First-principles data

BeZnSe$_2$ (R3m), neutral hydrogen in an interstitial position, 28-atom cell, from the pure elements by r²SCAN -> energy of formation 2.17 eV
CoPd (R-3m) by SevenNet-0 (machine-learned potential) -> mean atomic volume 13.5 Å^3/atom
CaMnAsBi (I-4m2), Fe substituting for Mn, under +3% of biaxial strain in the (001) plane (on the ordered crystal's own axes), 1 in 10 by PBEsol -> calculated energy gap between occupied and unoccupied states 0.000 eV
GeSi$_2$N$_4$ (Cc), neutral copper in an interstitial position, 28-atom cell, from the pure elements by TPSS (remark: doubtful: it includes the strain energy of another functional's geometry) -> energy of formation 7.12 eV
4H-SnS2 (P63mc), sheet, 3 layers by HSE06@PBE -> calculated band gap 2.15 eV; vs measured: bulk SnS2 (4-layer polytype, P63mc): band gap 2.22 eV (optical absorption)
Hf$_2$ZrSe$_6$, freestanding sheet by HSE06@PBE -> EA 4.65 eV
NbWV$_2$O$_8$ (Cmm2), neutral tungsten on the vanadium site (site 1 of 2), 24-atom cell, from the pure elements by PBE (remark: doubtful: it includes the strain energy of another functional's geometry) -> energy of formation 1.93 eV
Ge$_2$BiSbTe$_5$(010) surface (Cm), 6.1 Å film by PBEsol -> EA 3.80 eV
CoNiAs2 (P-3m1), (11-20) surface, 9.0 Å film by PBE -> N(E) within ~0.2 eV of E$_F$ 0.616 states/eV per atom
ordered Mg$_{0.5}$Zn$_{0.5}$O(11$\bar{2}$0) surface (P3m1), 9.9 Å film by r2SCAN+rVV10 -> ionization potential (IP) 6.01 eV
FeB-type TiSi(001) surface, 9.9 Å film by PBE -> work function φ 4.08 eV
ordered Si$_{0.5}$Ge$_{0.25}$Sn$_{0.25}$ (P$\bar{4}$m2) by PBE -> a-axis lattice constant 4.122 Å, unit-cell parameter c 5.860 Å
3R-CuAlO$_2$, manganese on the copper site, 1 in 7 by r²SCAN -> a-axis lattice constant 2.845 Å, unit-cell parameter c 17.09 Å, average of the 2 shortest interatomic distances from the doping site 1.908 Å, relative change in volume per atom 0.839 %
Ti2N2ClBr (R3m, No. 160) by PET-OMat-S+D3(BJ) (machine-learned potential) -> mean atomic volume 15.3 Å^3/atom
LiZrNbCu(010) surface (Pmm2), 19.5 Å film by MACE-MPA-0 (machine-learned potential) -> surface energy σ 1.20 J/m2
zinc blende Sn$_{0.5}$Ge$_{0.5}$, indium on the tin site, 25% In by LDA -> N(E) within ~0.4 eV of E$_F$ 0.299 states/eV per atom
tetragonal AgInSe$_2$ by PBE -> ΔH$_f$ -0.43 eV per atom; vs measured: formation enthalpy -241.8 kJ/mol
GaP(110) surface, 5.8 Å film by PBE0@PBE -> EA 4.40 eV; vs measured: electron affinity 3.45 eV (single crystal, (110) face, cleaved surface, approximate preliminary value, photoemission)
CuPt-ordered In$_{0.5}$Ga$_{0.5}$As, neutral gallium on the indium site, 28-atom cell by PBEsol -> average outward relaxation of the first-neighbor shell around the defect -0.125 Å, maximum host-atom displacement 0.132 Å
VMoN$_2$(11$\bar{2}$0) surface (P$\bar{6}$m2), 4.2 Å film by PET-OMAD-S (machine-learned potential) -> surface energy σ 2.23 J/m2
ordered Ge$_{0.4}$Si$_{0.6}$ (C2/m), phosphorus on the silicon site (site 2 of 3), 1 in 18 by PBE -> substitution energy 0.38 eV
NbReSi$_4$ (C2/m), neutral niobium vacancy, 36-atom cell by PBE -> N(E) within ~0.4 eV of E$_F$ 0.218 states/eV per atom
In4PAs3 (Pmm2) by PET-OMAD-S (machine-learned potential) -> Hill shear modulus 26.59 GPa, aggregate Young's modulus Y (VRH) 68.82 GPa, isotropic Poisson ratio (VRH) 0.294, Vickers hardness (empirical model) 4.015 GPa, polycrystalline longitudinal sound velocity 4.110 km s⁻¹, aggregate shear-wave velocity V$_S$ 2.220 km s⁻¹
Ge$_2$PbC$_3$ (P3m1), neutral oxygen in an interstitial position, 24-atom cell by PBEsol -> N(E) within ~0.4 eV of E$_F$ 0.111 states/eV per atom